Computed values

[PBEsol] Au2InSn2Sb [P-4m2, tetragonal], neutral antimony vacancy (V(Sb)), 24 atoms/cell: density of states N(E) averaged over approximately EF ± 0.4 eV = 0.433 states/eV per atom
[PET-OMAD-S (machine-learned potential)] TiSi2O6 [C2, monoclinic]: average volume per atom = 15 A^3/atom
[revPBE] MgCdS2O8 [Amm2], N substituting for O (site 2 of 4), 12.5% N: total spin magnetic moment of the cell = 1 Bohr magnetons, highest spin moment of any atom = 0.281 Bohr magnetons
[PET-OMat-S (machine-learned potential)] RuNiSi4 [C2/m, monoclinic]: bulk modulus B0 = 158 GPa
[r2SCAN+D3(BJ)] SbAsO4 [P2_1/m, monoclinic], two-dimensional crystal, 1-layer: energy of cleavage = 0.5 J/m²
[optB88-vdW] ordered Sn0.5Ge0.25Si0.25 [R-3m, rhombohedral], gallium replacing germanium (Ga(Ge)), x_Ga = 12.5%: density of states N(E) averaged over approximately EF ± 0.4 eV = 0.150 states/eV per atom
[PBEsol0] zinc oxide: calculated largest energy gap near the Fermi level = 3.096 eV, calculated E_LUMO − E_HOMO = 3.096 eV; vs measured: band gap = 3.4 eV (wurtzite, 300 K)
[PBEsol] NbMoS4 [Cm, monoclinic], two-dimensional crystal, 2 layers thick: density of states N(E) averaged over approximately EF ± 0.2 eV = 0.494 states/eV per atom
[SevenNet-l3i5 (machine-learned potential)] Ti2NbVGe8 [C222]: average volume per atom = 16 A^3/atom
[MACE-MPA-0 (machine-learned potential)] WGeSi(100) surface [Ibam, orthorhombic], film thickness 12.0 Å: E_surf = 1.7 J/m²
[PBEsol] D03 Mn3Ge (remark: doubtful): average volume per atom = 11 A^3/atom
[HSEsol] MnCo2ZnF8 [Pm]: magnetization M = 0.9 μ_B/atom
[PBE] Ba8Bi2AsP [Amm2]: mean P–neighbor distance (9 nearest neighbors) = 3.613 Å
[r2SCAN] monoclinic barium bismuthate [C2/m, monoclinic]: cell length a = 10.65 Å, b-axis lattice constant = 6.156 Å, c = 6.214 Å, lattice parameter β (conventional cell) = 125.3 degrees; vs measured: a = 6.182, b = 6.136, c = 8.663 Å (monoclinic distorted perovskite, ceramic, 300 K, X-ray powder diffraction, on the paper's own axes)
[r2SCAN] PbSi5C6 [P3m1, trigonal], neutral carbon vacancy (V(C)) (site 3 of 6), 36-atom supercell, elemental reference states (remark: doubtful: it includes the strain energy of another functional's geometry): E_form = 3.2 eV
[PET-OMAD-S (machine-learned potential)] VAuZn2 [P4/mmm], (110) surface, 3.9 Å film: E_surf = 1.4 J/m²
[HSE06@PBE] silica [R32, rhombohedral], carbon replacing silicon (C(Si)), substitution level 1/9: calculated largest energy gap near the Fermi level = 7.275 eV, calculated E_LUMO − E_HOMO = 7.275 eV; vs measured: undoped SiO2 (amorphous, fused silica): band gap = 9.0 eV (298 K)
[PBE] NaYAgIn(110) surface [P4mm, tetragonal], film thickness 5.1 Å: average nearest-neighbor distance ⟨dNN⟩ = 3.027 Å, slab thickness between the outermost nuclei = 3.682 Å, shortest interatomic contact = 2.908 Å
[r2SCAN] HfZr2TaS8, yttrium replacing zirconium (Y(Zr)) (site 1 of 2) in a sheet, substitution level 1/4: density of states N(E) averaged over approximately EF ± 0.4 eV = 0.198 states/eV per atom
[PBE+D3(BJ)] SbVS4 [P2/m] (remark: doubtful): average spacing between adjacent layers = 5.439 Å
[r2SCAN+rVV10] ordered W0.25Mo0.75Se2 [P-6m2, hexagonal], neutral oxygen interstitial (O(i)), 36-atom supercell, elemental reference states (remark: doubtful: it includes the strain energy of another functional's geometry): E_form = 0.2 eV
[WC] CdSbS2Br(010) surface [C2/m, monoclinic], film thickness 3.9 Å (remark: doubtful: it includes the strain energy of another functional's geometry): E_surf = 0.2 J/m²
[PBEsol] InS [I4/mcm]: ΔEf = -0.4 eV per atom; vs measured: InS (Pnnm): formation enthalpy = -33.6 kcal/mol (298 K, combustion calorimetry)
[SevenNet-0 (machine-learned potential)] alpha-lithium gallate(11-20) surface [R-3m, rhombohedral], film thickness 4.4 Å: E_surf = 1.5 J/m²
[r2SCAN] ZrNbC2(11-20) surface [R-3m, rhombohedral], film thickness 4.8 Å: WF = 3.7 eV
[RPBE] SrPbTi2O6 [I-42m, tetragonal] (remark: doubtful): ΔEf = -2.7 eV per atom
[PBE] TiRuO4(100) surface [P-42_1m, tetragonal], film thickness 7.0 Å: WF = 6.3 eV
[r2SCAN] Sn4S3Se3Te2 [Pm, monoclinic] (remark: doubtful: it includes the strain energy of another functional's geometry): ΔEf = -0.3 eV per atom
[EAM (force field)] Ni2Al5(100) surface [C2/m, monoclinic], film thickness 4.4 Å: E_surf = 1.5 J/m²
[r2SCAN] Ti2NbVN4 [Pmmm, orthorhombic], hydrogen replacing nitrogen (H(N)) (next to 2 Nb and 4 Ti), x_H = 12.5%: cell length a = 3.009 Å, b-axis lattice constant = 4.211 Å, c = 6.014 Å, ⟨d⟩ from the doped site to its 6 NNs = 2.117 Å, change in average atomic volume = -1.255 %
[PBE0@PBE] ordered Mg0.5Zn0.5Se [P3m1, trigonal], neutral selenium vacancy (V(Se)) (next to 3 Mg and 1 Zn), 36 atoms/cell: calculated largest energy gap near the Fermi level = 3.420 eV, calculated E_LUMO − E_HOMO = 3.420 eV
[LDA] Si3C(110) surface [Imm2, orthorhombic], film thickness 12.9 Å (remark: doubtful: it includes the strain energy of another functional's geometry): E_surf = 1.7 J/m²